crystal & space group & method & V/N [Å³ per atom] & lab value \\
\hline
NaLi$_{5}$(CO$_{3}$)$_{3}$ & P1 & DFT-HSE06 & 9.9 & - \\
CaMn2O4 & P21/m & r2SCAN+U+rVV10 & 10.7 & CaMn2O4 (Pbcm): volume 10.84 Å³/atom (280 K, diffraction) \\
Mn$_{3}$Cr$_{2}$I$_{12}$ & R$\bar{3}$ & r2SCAN+U+rVV10 & 32.8 & - \\
Ca$_{2}$MgP$_{2}$ & Ibam & LAK & 23.6 & - \\